Simulation summary

r²SCAN+rVV10 gives KNi2BiTe [I4mm] a calculated band gap of 0.0 eV.
HSE06 hybrid DFT predicts that PbGeF8 [R-3, no. 148] has a calculated band gap of 4.2 eV.
HSE06 hybrid DFT predicts that Cs2S [P6_3/mmc, no. 194] has a calculated band gap of 3.2 eV.
HSE06 hybrid DFT gives ilmenite-type LiTaO3 [R-3, no. 148] a calculated band gap of 6.1 eV. As measured, LiTaO3 (R3c) has a band gap of 4.7 eV.
HSE06 hybrid DFT predicts that RbS [Cmce] has a calculated band gap of 3.0 eV.
HSE06 hybrid DFT predicts that YBi2O4Cl [P4/mmm, no. 123] has a calculated band gap of 2.4 eV. As measured, it has an optical gap of 2.5 eV (from a Tauc plot that assumes an indirect gap, at an unstated temperature, by diffuse reflectance, on a powder).
HSE06+D3 gives Cu2PdI4 [I4/m] a calculated band gap of 1.5 eV.
r2SCAN meta-GGA gives Mn2V3O8 [R-3m, no. 166] a calculated band gap of 0.6 eV.
DFT (PBE) predicts that Ti6GaSn [P-3m1, no. 164] has a calculated band gap of 0.0 eV.
r2SCAN meta-GGA predicts that Ba3Cr2O8 [R-3m] has a calculated band gap of 0.0 eV.
r²SCAN+rVV10 gives ThTaN3 [Pm-3m] a calculated band gap of 0.4 eV.
an optimally tuned hybrid with spin-orbit coupling predicts that Cs2HfF6 [Fm-3m, no. 225] has a calculated band gap of 12.6 eV.
DFT (PBE) predicts that CuZrF6 [I4/mmm, no. 139] has a calculated band gap of 0.2 eV.
HSEsol gives chalcopyrite CuAlSe2 [I-42d] a calculated band gap of 2.3 eV. Experimentally, it has a band gap of 2.7 eV (chalcopyrite, 298 K).
r2SCAN meta-GGA gives Ti8InPb [P4/m] a calculated band gap of 0.0 eV.
r²SCAN+U predicts that AgCoCrF6 [Pc, no. 7] has a calculated band gap of 2.6 eV.